SnGeS₄ (I4̄) by sX-LDA (remark: doubtful: it relaxed to a cell whose proportions differ from the given one's by over 8%) → volume 24.5 Å³ per atom
KRbAuBr₃Cl (Pm) by HISS → volume 35.2 Å³ per atom
LiBeP (R3̄m) by PET-OMAD-S (machine-learned potential) (remark: without LO-TO splitting) → highest phonon wavenumber at q = 0 (without LO–TO splitting) 543 1/cm
RbOsF₆ (R3̄m) by HSE06 hybrid DFT → theoretical energy gap 3.66 eV
Sr2Cu2ZrSe5 (C2/m) by MACE-MPA-0 (machine-learned potential) → lowest zone-center optical phonon frequency (negative if imaginary) 46.91 1/cm
Ga₈PAs₅Sb₂ (R3m) by r2SCAN meta-GGA → enthalpy of formation -0.37 eV atom⁻¹
TiNbGe2As2 (P4mm) by SevenNet-0 (machine-learned potential) → volume 17.2 Å³ per atom
NaAlSiSe₄ (I4̄) by r²SCAN+D3(BJ)+SOC → volume 25.5 Å³ per atom
LaAuZn (P6̄m2) by TM → D(E) averaged from about 0.2 eV below to about 0.2 eV above EF 0.687 states/eV per atom, average Fermi velocity 4.402 10⁵ m/s
YNaSTe (R3m) by optB86b-vdW → volume 27.3 Å³ per atom
Ba₂IrO₄ (I4/mmm), uniaxial strain ∥ [110]: -1.5%, transverse dimensions constant by MACE-MPA-0 (machine-learned potential) → lowest zone-center optical phonon frequency (negative if imaginary) 81.78 1/cm
LuGe₂TaO₈ (I4̄), using the ScGe₂TaO₈ cell parameters by B3LYP → theoretical min. direct gap 5.610 eV
NiO (Cmcm) by HSEsol → magnetic moment per atom 0.00 Bohr magnetons per atom
LiScCuAl (F4̄3m) by rev-vdW-DF2 → volume 15.2 Å³ per atom
PdSn₂ (Pnnm) by HSEsol → volume 21.8 Å³ per atom [lab value: PdSn2 (I41/acd): volume 21.37 Å³/atom (diffraction)]
CV₂ (P3̄m1) by OFR2 → volume 10.7 Å³ per atom [lab value: CV2 (Pbcn): volume 10.99 Å³/atom (diffraction)]
BeCu₂BrCl₃ (Cm), ε_biax = -0.8% in the (010) plane by RS-DDH → theoretical energy gap 4.89 eV
rutile GeO₂ by r²SCAN+D3(BJ) → low-frequency dielectric constant 12.6 [lab value: static permittivity 14.5 (single crystal, in the basal plane, infrared reflectance)]
KNaCdSn (F4̄3m) by GGA-PBEsol → lowest zone-center optical phonon frequency (negative if imaginary) 82.09 1/cm
Y₂ScRh₃Ni₃In₃ (Imm2) by PET-OMAD-S (machine-learned potential) → lowest zone-center optical phonon frequency (negative if imaginary) 60.21 1/cm
MoPt2 (Immm), +1.6% biaxial strain in the (100) plane, other dimensions held by r2SCAN meta-GGA → lowest zone-center optical phonon frequency (negative if imaginary) 99.40 1/cm
Sn2Pb3Se2Te3 (R3m) by HSE06 hybrid DFT → theoretical min. direct gap 0.600 eV
Ti₂Ta₅Mo (I4/mmm) by PET-OMAD-S (machine-learned potential) → lowest zone-center optical phonon frequency (negative if imaginary) 48.30 1/cm
Mg₂Zn₂STe₃ (Pm) by OFR2 (remark: doubtful: it includes the strain energy of another functional's geometry) → enthalpy of formation -0.73 eV atom⁻¹